According to HSE06@PBE, a neutral missing tellurium atom (site 2 of 3) in monoclinic MgS3Te3Zn5 (Pm) (24-atom cell) has a calculated widest gap near the Fermi level of 1.834 eV and a calculated gap between filled and empty levels of 1.834 eV.
At the PBE0 level, a neutral missing tin atom in zincblende tin carbide (32-atom cell) (remark: doubtful) shows a calculated widest gap near the Fermi level of 1.062 eV.
According to LDA, orthorhombic ordered Ga0.5Al0.5Sb0.25P0.25As0.5 (Fmm2) has a calculated widest gap near the Fermi level of 0.693 eV and a calculated gap between filled and empty levels of 0.693 eV.
According to HSE06@PBE, α-gallium oxide (R-3c) has a calculated widest gap near the Fermi level of 4.402 eV and a calculated gap between filled and empty levels of 4.402 eV. Measurements on it find a band gap of 5.1 eV (α, corundum).
At the GGA-PBE level, a copper-for-palladium substitution in rhombohedral BeF6Pd (R-3) (1 in 4) (remark: doubtful: the moment doesn't fit the electron count, so bands are partly filled on this k-mesh) shows a calculated widest gap near the Fermi level of 0.661 eV and a calculated gap between filled and empty levels of 0.000 eV.
According to HSE, rhombohedral ordered Sc0.25Al0.25Ga0.5N (R3m) (under +0.8% of biaxial strain in the (0001) plane) has a calculated widest gap near the Fermi level of 2.446 eV and a calculated gap between filled and empty levels of 2.446 eV.
According to mBJ, SnGe2SiO8 (P2) has a calculated widest gap near the Fermi level of 4.022 eV and a calculated gap between filled and empty levels of 4.022 eV.
At the r2SCAN+D4 level, trigonal ordered In0.25Ga0.75Se0.625S0.375 (P3m1) shows a calculated widest gap near the Fermi level of 1.147 eV and a calculated gap between filled and empty levels of 1.147 eV.
According to PBE+D3(BJ), anti-Ruddlesden-Popper OSb2Sr4 has a calculated widest gap near the Fermi level of 0.944 eV and a calculated gap between filled and empty levels of 0.944 eV.
At the GGA-PBE level, a neutral Zr-on-Hf antisite in HfZrO4 (P-4m2) (24-atom cell) shows a calculated widest gap near the Fermi level of 4.308 eV and a calculated gap between filled and empty levels of 4.308 eV.
At the PBE0 level, a neutral oxygen self-interstitial in monoclinic ordered Zr0.5Ti0.5O2 (Pc) (24-atom cell) shows a calculated widest gap near the Fermi level of 5.048 eV and a calculated gap between filled and empty levels of 5.048 eV. When undoped Zr0.5Ti0.5O2 (alloy, Pbcn) is measured, the band gap is 3.65 eV (diffuse reflectance at room temperature).
At the r²SCAN level, a cadmium-for-gallium substitution (site 3 of 5) in trigonal AlGa5P6 (P3m1) (1 in 15) shows a calculated widest gap near the Fermi level of 1.625 eV and a calculated gap between filled and empty levels of 0.000 eV.
According to WC, a neutral missing silicon atom (site 3 of 3) in orthorhombic barium disilicide (24-atom cell) has a calculated widest gap near the Fermi level of 0.342 eV and a calculated gap between filled and empty levels of 0.061 eV. Experiment gives undoped BaSi2 (orthorhombic BaSi2 type, Pnma) a band gap of 1.3 eV (300 K, indirect).
At the HSE level, neutral scandium on the yttrium site (site 2 of 2) in rhombohedral AlO6ScY2 (R3) (40-atom cell) shows a calculated widest gap near the Fermi level of 6.215 eV and a calculated gap between filled and empty levels of 6.215 eV.
According to GGA-PBE, Cu2GaAlS4 (I-4) (under +2.25% of biaxial strain in the (001) plane) has a calculated widest gap near the Fermi level of 0.951 eV and a calculated gap between filled and empty levels of 0.951 eV.
At the GGA-PBEsol level, rhombohedral Al4Ga3P7 (R3m) shows a calculated widest gap near the Fermi level of 1.432 eV and a calculated gap between filled and empty levels of 1.432 eV.